First-principles data

cubic cuprous telluride / r2SCAN+rVV10 / density: 7.51 g/cm³ / cohesive energy: 3.48 eV/atom; vs experiment: Cu2Te (hexagonal, P6/mmm): density = 7.41 g/cm³ (calculated (X-ray) density); Cu2Te (phase not stated): cohesive energy = 3.18 eV per atom (heats of formation)
C1 Mg1 Ni3 (Pm3̄m) / PBEsol / volume: 10.7 Å³/atom
C1 Sn1 Sr1 (P6₃/mmc) / r2SCAN / density: 4.43 g/cm³ / energy above competing phases: 235 meV/atom / cohesive energy: 4.52 eV/atom
Bi1 Fe2 La1 O6 (Pmn2₁) / r2SCAN / bulk modulus: 145 GPa
Ag1 In1 Te4 Zr1 (Pm) / r2SCAN+rVV10 / density: 6.08 g/cm³ / energy above competing phases: 52 meV/atom / cohesive energy: 3.70 eV/atom / states at Fermi level: 0.03 per eV per atom
ScBeCCl (P63mc) / r2SCAN / computed band gap: 2.49 eV
NiSi9 (P-3m1) / r2SCAN / volume: 17.7 Å³/atom
FeIr3 (Pm-3m), along: 1 0 0 / r2SCAN / ideal tensile strength along a cube axis: 45.6 GPa / tensile strain at the peak stress: 28 %
luberoite (Pt₅Se₄) / the learned potential PET-MAD, at its own relaxed structure and not DFT's / volume in a learned potential, at its own relaxed structure: 19.46 Å³ per atom / formation energy in a learned potential, at its own relaxed structures: -0.103 eV per atom / energy above rivals in a learned potential, at its own relaxed structures: 270 meV per atom; vs experiment: volume = 18.35 Å³/atom (diffraction), formation enthalpy = -265.4 kJ/mol (298 K)
O6 Ti2 V1 (P4₂/mnm) / HSE06 / volume: 10.1 Å³/atom
TiTa2O7 (C2/c) / r2SCAN+rVV10 / net magnetic moment: 0.00 μB/atom
Pd1 S3 Si1 (Pmma) / rev-vdW-DF2 / net magnetic moment: 0.00 μB/atom